Computed values

At the MACE-MPA-0 (machine-learned potential) level, ordered In<sub>0.2</sub>Ga<sub>0.8</sub>N (#82) shows a K<sub>0</sub> of 147 GPa. As measured, SnSe (GeS-type orthorhombic (Phase I), Pnma) has a bulk modulus of 39.8 GPa (powder, 300 K, EOS fit to synchrotron XRD P-V data). At the LDA level, rock-salt tin selenide (#225) shows a K<sub>0</sub> of 59 GPa.